Computed values

Mg$_{4}$Na$_{3}$RbF$_{12}$ [Im$\bar{3}$, #204] | r²SCAN | cell volume per atom: 11.8 Å³ per atom
CoNbP [Pnma, #62] | GGA-PBEsol | cell volume per atom: 12.4 Å³ per atom
rock-salt RbCl | r2SCAN+rVV10 | cell volume per atom: 35.1 Å³ per atom; vs experiment: volume 35.60 Å³/atom (diffraction)
NaAgN$_{2}$O$_{6}$ [R$\bar{3}$, #148] | r2SCAN+rVV10 | cell volume per atom: 12.2 Å³ per atom
PtRb$_{2}$P$_{2}$ [Cmcm, #63] | r2SCAN+rVV10 | cell volume per atom: 28.2 Å³ per atom
CsCl-type KCl | r2SCAN+rVV10 | cell volume per atom: 26.0 Å³ per atom; vs experiment: KCl (Fm-3m): volume 31.15 Å³/atom (diffraction)
SnPbO$_{3}$ [R$\bar{3}$, #148] | r²SCAN | cell volume per atom: 17.4 Å³ per atom; vs experiment: SnPbO3 (Fd-3m): volume 15.39 Å³/atom (diffraction)
Sn2(BF4)IF2 [P1] | r2SCAN+rVV10 | cell volume per atom: 18.9 Å³ per atom
ThInSe [P4/nmm, #129] | r²SCAN | cell volume per atom: 26.8 Å³ per atom
Rb$_{2}$Se$_{5}$ [C2/m, #12] | r2SCAN+rVV10 | cell volume per atom: 30.4 Å³ per atom; vs experiment: Rb2Se5 (P212121): volume 32.22 Å³/atom (diffraction)
Ba7(CN2)3F8 [C2/m] | r²SCAN | cell volume per atom: 17.7 Å³ per atom
ScAl$_{3}$B$_{4}$O$_{12}$ [R32, #155] | r²SCAN | cell volume per atom: 8.7 Å³ per atom